Calculated properties

## magnesium manganese sulfide (MgMn₄S₆) in R3̄, rhombohedral
DFT (PBE) results
remark: doubtful: it includes the strain energy of another functional's geometry
formation energy per atom: -0.7 eV atom⁻¹

## iridium molybdenum oxide (IrMoO₄) in Cmmm, orthorhombic, at 5 GPa
DFT (PBE) results
remark: not the ground state
calculated VBM–CBM gap: 0.0 eV

## Re₂W₂S₄TeSe₃ in Pm, monoclinic, at 1 GPa
DFT (PBE) results
calculated VBM–CBM gap: 0.0 eV

## cesium lead chloride (Cs₄PbCl₆) in R3̄c, rhombohedral, -2.4% biaxial strain in the (11-20) plane
HSEsol results
calculated minimum direct band gap: 5.122 eV
observed: unstrained Cs4PbCl6 (R-3c): optical gap 4.37 eV (optical absorption)

## ordered WS₁.₂₅Se₀.₇₅ in Cm, monoclinic, -0.5% uniaxial strain along [001]
DFT (PBEsol) results
calculated minimum direct band gap: 1.124 eV

## thorium silicide (ThSi) in P6₃/mmc, hexagonal, -3% uniaxial strain along [0001]
r2SCAN meta-GGA results
volume per atom: 33 Å3/atom
observed: unstrained ThSi (Pnma): volume 24.08 Å³/atom (diffraction)

## magnesium copper oxide (Mg₃Cu₅O₈) in Pm, monoclinic
MACE-MPA-0 (machine-learned potential) results
lowest optical-branch frequency at the BZ center (negative for an imaginary mode): 69.42 cm-1

## ordered AlP₀.₄As₀.₆ in R3m, rhombohedral
HSEsol results
calculated minimum direct band gap: 2.869 eV